Calculated properties

compound & space group & measured & method & remark & result \\
\hline
monoclinic Cu$_{2}$MnSnTe$_{2}$Se$_{2}$ & No. 5 & - & r2SCAN+rVV10 & - & gap slope with pressure 24.1 meV/GPa; calculated gap slope with log volume -1.37 eV; calculated least direct gap slope with log volume -1.37 eV; log moment slope with log volume 0.13; hydrostatic bulk modulus 56.7 GPa \\
monoclinic MnV$_{3}$O$_{9}$ & No. 15 & - & r2SCAN+U & - & gap slope with pressure -54.8 meV/GPa; calculated gap slope with log volume 2.10 eV; calculated least direct gap slope with log volume 2.10 eV; log moment slope with log volume 0.04; hydrostatic bulk modulus 38.3 GPa \\
Ti2Pd2AlSb & I-42d & - & DFT (r2SCAN) & - & gap slope with pressure 7.8 meV/GPa; calculated gap slope with log volume -1.03 eV; calculated least direct gap slope with log volume -1.07 eV; hydrostatic bulk modulus 131 GPa \\
tetragonal BaSr$_{2}$F$_{6}$ & No. 139 & - & DFT (r2SCAN) & - & gap slope with pressure 49.4 meV/GPa; calculated gap slope with log volume -3.41 eV; calculated least direct gap slope with log volume -3.93 eV; hydrostatic bulk modulus 69.1 GPa \\
trigonal BaCu$_{2}$SiSe$_{4}$ & No. 154 & - & DFT (r2SCAN) & - & gap slope with pressure 79.8 meV/GPa; calculated gap slope with log volume -4.27 eV; calculated least direct gap slope with log volume -4.23 eV; hydrostatic bulk modulus 53.5 GPa \\
triclinic C$_{8}$H$_{6}$BrIN$_{2}$O$_{3}$ & No. 2 & - & r2SCAN+rVV10 & - & gap slope with pressure -160 meV/GPa; calculated gap slope with log volume 2.07 eV; calculated least direct gap slope with log volume 2.07 eV; hydrostatic bulk modulus 12.9 GPa \\
Dy2Ti2O7 & Fd-3m & bulk modulus = 197 GPa (single crystal, resonant ultrasound spectroscopy) & DFT (r2SCAN) & 4f levels left out & gap slope with pressure 12.8 meV/GPa; calculated gap slope with log volume -2.67 eV; calculated least direct gap slope with log volume -2.10 eV; hydrostatic bulk modulus 209 GPa \\
Ir3Si7 & Im-3m & - & DFT (r2SCAN) & - & gap slope with pressure 4.8 meV/GPa; calculated gap slope with log volume -0.98 eV; calculated least direct gap slope with log volume -0.82 eV; hydrostatic bulk modulus 206 GPa \\
Ba2Zn2AsPO & Cm & - & DFT (r2SCAN) & - & gap slope with pressure -13.1 meV/GPa; calculated gap slope with log volume 0.76 eV; calculated least direct gap slope with log volume 0.25 eV; hydrostatic bulk modulus 57.6 GPa \\
rhombohedral CuFe$_{2}$(PO$_{4}$)$_{3}$ & No. 167 & - & r2SCAN+U & - & gap slope with pressure 24.5 meV/GPa; calculated gap slope with log volume -3.26 eV; calculated least direct gap slope with log volume -1.76 eV; log moment slope with log volume -0.08; hydrostatic bulk modulus 133 GPa \\
monoclinic SrCoO$_{3}$ & No. 15 & - & r2SCAN+U & - & gap slope with pressure -6.6 meV/GPa; calculated gap slope with log volume 0.63 eV; calculated least direct gap slope with log volume 0.62 eV; log moment slope with log volume 0.57; hydrostatic bulk modulus 96.1 GPa \\
orthorhombic MgMnSnO$_{4}$ & No. 74 & - & r2SCAN+U & - & gap slope with pressure 3.5 meV/GPa; calculated gap slope with log volume -0.50 eV; calculated least direct gap slope with log volume -0.50 eV; log moment slope with log volume 0.07; hydrostatic bulk modulus 142 GPa \\
rhombohedral Tl$_{2}$PbOsO$_{6}$ & No. 148 & - & DFT (r2SCAN) & - & gap slope with pressure -85.9 meV/GPa; calculated gap slope with log volume 5.42 eV; calculated least direct gap slope with log volume 4.41 eV; hydrostatic bulk modulus 63.1 GPa \\
monoclinic MgZn$_{2}$O$_{3}$ & No. 9 & - & DFT (r2SCAN) & - & gap slope with pressure 17.8 meV/GPa; calculated gap slope with log volume -2.51 eV; calculated least direct gap slope with log volume -2.51 eV; hydrostatic bulk modulus 141 GPa \\
tetragonal Cu$_{2}$ZnGeSe$_{4}$ & No. 82 & - & DFT (r2SCAN) & - & gap slope with pressure 50.9 meV/GPa; calculated gap slope with log volume -3.46 eV; calculated least direct gap slope with log volume -3.46 eV; hydrostatic bulk modulus 67.9 GPa \\
orthorhombic Ca$_{2}$ScGaS$_{5}$ & No. 36 & - & DFT (r2SCAN) & - & gap slope with pressure -34.6 meV/GPa; calculated gap slope with log volume 1.86 eV; calculated least direct gap slope with log volume 1.67 eV; hydrostatic bulk modulus 53.8 GPa \\